DFT results

tellurium-I, P = 8 GPa by LDA (remark: without LO-TO splitting) → highest zone-center phonon 116 cm⁻¹; vs measured: Te (P3221) at ambient pressure: highest zone-centre phonon = 141 cm⁻¹ (Raman at room temperature)
CrFeNi2P2 (P-62m) by PET-OMat-S (machine-learned potential) (remark: without LO-TO splitting) → highest zone-center phonon 430 cm⁻¹
alpha-PtO2 (P-3m1), +1.2% biaxial strain in the (0001) plane by PET-MAD-S 1.6+D3(BJ) (machine-learned potential) (remark: without LO-TO splitting) → highest zone-center phonon 558 cm⁻¹; vs measured: unstrained PtO2 (α, P-3m1): highest zone-centre phonon = 560 cm⁻¹ (Eg, highest of Raman-active modes only, Raman scattering)
tungsten(IV) selenide (WSe2), 2D slab, in the WS2 lattice by PET-OMAD-S (machine-learned potential) (remark: without LO-TO splitting) → highest zone-center phonon 313 cm⁻¹
orthorhombic ordered Ta0.25Nb0.75N (Cmmm) by PET-MAD-S 1.6 (machine-learned potential) (remark: without LO-TO splitting) → highest zone-center phonon 514 cm⁻¹
HfN (P63/mmc), at 10 GPa by PBEsol (remark: without LO-TO splitting) → highest zone-center phonon 703 cm⁻¹
rhombohedral Cd2AsCl (R3m) by PET-OMAD-S (machine-learned potential) (remark: without LO-TO splitting) → highest zone-center phonon 222 cm⁻¹
trigonal W2Ru (P-3m1) by PET-OMat-S (machine-learned potential) (remark: without LO-TO splitting) → highest zone-center phonon 180 cm⁻¹
YGaAl2N4 (P3m1), on the lattice of ScGaAl2N4 by MACE-MPA-0 (machine-learned potential) (remark: without LO-TO splitting) → highest zone-center phonon 799 cm⁻¹
Ca2Ir2O5 (P4/mmm) by MACE-MPA-0 (machine-learned potential) (remark: without LO-TO splitting) → highest zone-center phonon 884 cm⁻¹
ordered SnSe0.5S1.5, 2D slab by PBE (remark: without LO-TO splitting) → highest zone-center phonon 328 cm⁻¹
rhombohedral KBiTe2 (R-3m) by r2SCAN (remark: without LO-TO splitting) → highest zone-center phonon 130 cm⁻¹
orthorhombic ordered AlAs0.5Sb0.5 (Pmn2_1) by LDA (remark: without LO-TO splitting) → highest zone-center phonon 369 cm⁻¹
cubic barium metatitanate by PBEsol (remark: without LO-TO splitting) → highest zone-center phonon 467 cm⁻¹; vs measured: BaTiO3 (P4mm): highest zone-centre phonon = 519 cm⁻¹ (polycrystal, Raman)
orthorhombic PtAgCuCo (Pmmm) by PET-OMat-S (machine-learned potential) (remark: without LO-TO splitting) → highest zone-center phonon 212 cm⁻¹
9R Li (R-3m), +2% uniaxial strain along [0001] by PBEsol (remark: without LO-TO splitting) → highest zone-center phonon 266 cm⁻¹
Hg2Zn2S3Se (P3m1) by SevenNet-0 (machine-learned potential) (remark: without LO-TO splitting) → highest zone-center phonon 296 cm⁻¹
zinc-blende SiGe (F-43m) by MACE-MPA-0 (machine-learned potential) (remark: without LO-TO splitting) → highest zone-center phonon 316 cm⁻¹; vs measured: Si0.5Ge0.5 (diamond-type random alloy, Fd-3m): highest zone-centre phonon = 490 cm⁻¹ (film, 300 K, Raman scattering)
rhombohedral indium(II) sulfide (InS) (R3m) by CHGNet 0.3.0+D3(BJ) (machine-learned potential) (remark: without LO-TO splitting) → highest zone-center phonon 235 cm⁻¹; vs measured: InS (Pnnm): highest zone-centre phonon = 317.6 cm⁻¹ (single crystal, 300 K, Raman scattering)
rock-salt tantalum(IV) carbide, biaxial ε∥ = -2%, (001) plane by PET-OMat-S (machine-learned potential) (remark: without LO-TO splitting) → highest zone-center phonon 585 cm⁻¹
Pb2HfSnO6 (P4/mmm) by MACE-MPA-0 (machine-learned potential) (remark: without LO-TO splitting) → highest zone-center phonon 716 cm⁻¹
hexagonal PbZnTe2 (P-6m2) by PET-OMat-S+D3(BJ) (machine-learned potential) (remark: without LO-TO splitting) → highest zone-center phonon 206 cm⁻¹
rhombohedral Sc2AlN3 (R3) by SevenNet-l3i5 (machine-learned potential) (remark: without LO-TO splitting) → highest zone-center phonon 661 cm⁻¹
hexagonal Na6SbBi (P-6m2), uniaxial [0001] strain of +2% by PBEsol (remark: without LO-TO splitting) → highest zone-center phonon 189 cm⁻¹
tetragonal KMgAs (P4/nmm), biaxial ε∥ = -3%, (100) plane by PW91 (remark: without LO-TO splitting) → highest zone-center phonon 312 cm⁻¹
MoSSe, sheet by PBEsol (remark: without LO-TO splitting) → highest zone-center phonon 428 cm⁻¹
trigonal Al2NP (P3m1), uniaxial [1-100] strain of -1.2% by PBE (remark: doubtful: the k-mesh, or the interpolation on it, may be too coarse; without LO-TO splitting) → highest zone-center phonon 629 cm⁻¹
rhombohedral Li2TiWO6 (R3) by PET-OMAD-S (machine-learned potential) (remark: without LO-TO splitting) → highest zone-center phonon 897 cm⁻¹
rhombohedral tungsten(IV) sulfide, P = 1 GPa by PET-OMAD-S+D3(BJ) (machine-learned potential) (remark: without LO-TO splitting) → highest zone-center phonon 438 cm⁻¹; vs measured: WS2 (P63/mmc) at ambient pressure: highest zone-centre phonon = 438.3 cm⁻¹ (powder, 300 K, infrared reflectance)
HfSi5N8 (Pm) by PET-MAD-S 1.6 (machine-learned potential) (remark: without LO-TO splitting) → highest zone-center phonon 1118 cm⁻¹
tetragonal LiCaMg2 (P4/mmm), biaxial ε∥ = +3.6%, (001) plane by MACE-MPA-0 (machine-learned potential) (remark: without LO-TO splitting) → highest zone-center phonon 277 cm⁻¹
monoclinic SnGe2Si3N8 (C2) by PET-OMat-S (machine-learned potential) (remark: without LO-TO splitting) → highest zone-center phonon 922 cm⁻¹